{"formula": "cubic double perovskite strontium aluminum niobate", "case": "biaxial ε_∥ = +3%, (111) plane", "xc": "LC-ωPBE", "computed E_gap [eV]": 9.81}
{"formula": "cubic KAg₃ZrSe₄", "sg": "#215", "xc": "GAM", "computed E_gap [eV]": 1.19}
{"formula": "hexagonal molybdenum dinitride", "sg": "#194", "case": "uniaxially strained by +2.4% along [112̄0], zero transverse strain", "xc": "hybrid DFT (HSE06)", "computed E_gap [eV]": 1.43}
{"formula": "trigonal SnPAsO₆", "sg": "#149", "case": "with the lattice vectors of SnVAsO₆", "xc": "hybrid DFT (HSE06)", "remark": "doubtful", "computed E_gap [eV]": 1.00}
{"formula": "orthorhombic Ca₃GeO", "sg": "#74", "case": "with the lattice vectors of Ca₃SiO", "xc": "CAM-B3LYP", "computed E_gap [eV]": 2.95, "experiment": "unstrained Ca3GeO (Imma): band gap = 0.8 eV (powder, diffuse reflectance)"}
{"formula": "monoclinic CaCdVO₄", "sg": "#8", "xc": "hybrid DFT (HSE06)", "computed E_gap [eV]": 2.98}
{"formula": "rhombohedral Ag₂InBiCl₆", "sg": "#146", "xc": "hybrid DFT (HSE06)", "computed E_gap [eV]": 3.71}
{"formula": "trigonal KSrTlCl₆", "sg": "#149", "xc": "HISS", "computed E_gap [eV]": 4.29}
{"formula": "inverse spinel cadmium orthostannate", "sg": "#74", "xc": "PBE0", "computed E_gap [eV]": 2.56}
{"formula": "rhombohedral RbIrS₂", "sg": "#166", "xc": "LC-ωPBE", "computed E_gap [eV]": 7.66}
{"formula": "ZrNbN2", "sg": "P4/mmm", "case": "+2.25% shear strain between [110] and [001]", "xc": "optB88-vdW", "computed E_gap [eV]": 0.00}
{"formula": "orthorhombic BaSrZnSb₂", "sg": "#36", "xc": "B1WC", "computed E_gap [eV]": 0.92}
{"formula": "BaPdTe2", "sg": "I-4m2", "xc": "hybrid DFT (HSE06)", "computed E_gap [eV]": 0.00}
{"formula": "ilmenite magnesium metatitanate", "xc": "DD-PBE0", "computed E_gap [eV]": 5.84, "experiment": "band gap = 3.7 eV (geikielite)"}
{"formula": "YZrIn", "sg": "I4mm", "xc": "hybrid DFT (HSE06)", "computed E_gap [eV]": 0.00}
{"formula": "monoclinic InCl₂Br", "sg": "#12", "case": "[010]–[001] shear strain: +1.5%", "xc": "rVV10", "computed E_gap [eV]": 2.50}